Simulation summary

According to LDA, Hf2VPd2 (I4/mmm) has a calculated E_gap of 0.00 eV.
According to HSE06, Hf3ZrCN3 (Immm) has a calculated E_gap of 0.00 eV.
According to rMS-RPBEl, MgAs2 (I4122) has a conduction-band effective mass of 0.17 m0.
According to rev-vdW-DF2, indium(II) telluride (Fmm2) (remark: doubtful: the gap is so narrow that the bands may be crossed or inverted) has a calculated Eg^dir of 0.166 eV. Experimentally, InTe (tetragonal TlSe-type, I4/mcm) has a band gap of 0.4 eV (77 K, scanning tunnelling spectroscopy).
According to WC, LaCu2GeSi (I4mm) has a volume of 17.1 Å³/atom.
At the GGA-PBEsol level, Ba2Sr3CaO6 (C2/m) shows a highest Γ-point phonon frequency of the simulation cell of 397.1 1/cm.
According to r²SCAN, tetrapalladium sulfide (P-421c) (+2% uniaxial strain along [110]) has an average DOS within approximately ±0.2 eV of the Fermi level of 0.511 states/eV per atom, a strain energy Es of 2.106 meV/atom and an applied uniaxial stress (σ > 0 for tension) of 2.231 GPa.
According to HISS, Ru7Co (Fm-3m) has a calculated E_gap of 0.00 eV.
According to MGGAC, Cs2PtF4Cl2 (I4/mmm) has a calculated Eg^dir of 2.868 eV.
According to PET-MAD-S 1.6+D3(BJ) (machine-learned potential), trilithium nitride (Pm-3m) has a volume of 14.1 Å³/atom. In experiments on Li3N (P6/mmm), the volume is 11.36 Å³/atom (diffraction).
At the GGA-PBEsol level, Rb2TeBr4I2 (I4/m) shows a conduction-band effective mass of 0.45 m0.
At the HSE06 level, BiCrF6 (R-3) (remark: doubtful: it relaxed to a cell whose proportions differ from the given one's by over 8%) shows a ΔHf of -2.74 eV atom⁻¹.